First-principles data

Calculations on InIrTe in P3m1 with r2SCAN+rVV10 yield a shear modulus of 15 GPa and a Young's modulus of 42 GPa. Calculations on monoclinic Cu2MgIn2S5 in Cm with HSE06 hybrid DFT yield a volume of 21.8 Å³ per atom. With r2SCAN meta-GGA, we obtain for orthorhombic Mn2AlO5(OH) in Pmn2_1 a volume of 8.3 Å³ per atom. Calculations on monoclinic Y2Mg3P4 in P2_1/c with r2SCAN+rVV10 yield a formation energy of -1.25 eV per atom. Calculations on Ti2NbCdC2 in P63/mmc with r2SCAN meta-GGA yield a shear modulus of 89.1 GPa and a Young's modulus of 224 GPa. Calculations on rhombohedral ThHf2Fe9 in R-3m with r2SCAN meta-GGA yield a formation energy of -0.13 eV per atom. With r2SCAN+U, we obtain for Cu3Mg2OsO6 in C2/m a net magnetic moment of 0.00 μB per atom. Calculations on orthorhombic MgB6H5 in Imma with r2SCAN meta-GGA yield a net magnetic moment of 0.00 μB per atom. Calculations on AlGeSe in P-3m1 with r2SCAN+rVV10 yield a density of 4.09 g/cm³, an energy above competing phases of 11 meV/atom and a cohesive energy of 4.08 eV/atom. With r2SCAN meta-GGA, we obtain for Pd3Ge2O5 in P321 a volume of 17.9 Å³ per atom. With r2SCAN+U, we obtain for monoclinic MnFe3F12 in C2/c a largest altermagnetic splitting of 0.02 eV, a mean altermagnetic splitting of 0.006 eV and a lead of the best altermagnetic order over the best other of 7.8 meV per magnetic atom. With r2SCAN+rVV10, we obtain for tetragonal aluminium orthophosphate in P4_2/m a volume of 11.9 Å³ per atom. Experiment gives AlPO4 (P3121) a volume of 12.86 Å³/atom (diffraction). With r2SCAN+rVV10, we obtain for ZrMoO5 in P-1 a calculated least direct gap of 1.61 eV. With r2SCANh, we obtain for Cu2OsTaO6 in R-3 a formation energy of -1.55 eV per atom. Calculations on Tl2Sb2SeS3 in P-1 with G₀W₀@r2SCAN (with r2SCAN's spin-orbit coupling added) yield a calculated least direct gap by G0W0 with spin-orbit coupling of 0.87 eV and a calculated excess of the least direct gap over the band gap by G0W0 with spin-orbit coupling of 0.07 eV. Calculations on the (20-25) surface of Na2Ni3Cl8 in R-3m with r2SCAN+U yield an ionization potential of 6.21 eV. With r2SCAN+rVV10, we obtain for monoclinic Ge2WO5 in Cc a volume of 15.8 Å³ per atom. With r2SCAN meta-GGA, we obtain for monoclinic RuSi3 in C2/m a net magnetic moment of 0.00 μB per atom. With r2SCAN meta-GGA, we obtain for monoclinic Sc5MgSi in Cm a density of 2.90 g/cm³, an energy above competing phases of 134 meV/atom, a cohesive energy of 3.97 eV/atom and a states at Fermi level of 0.79 per eV per atom. Calculations on orthorhombic ordered Hg0.5Cd0.5Te0.5Se0.5 in Pmm2 with r2SCAN+rVV10 yield a density of 6.82 g/cm³ and a cohesive energy of 2.21 eV/atom. With r2SCAN meta-GGA, we obtain for NaPF6 in Fm-3m a formation energy of -2.95 eV per atom. With r2SCAN+rVV10, we obtain for monoclinic ZrSnW2N6 in P2_1/c a net magnetic moment of 0.00 μB per atom. With r2SCAN meta-GGA, we obtain for cubic MnNi6Ge in Fm-3m a shear modulus of 93 GPa and a Young's modulus of 241 GPa. With r2SCAN meta-GGA, we obtain for hexagonal BaTcO3 a formation energy of -2.43 eV per atom.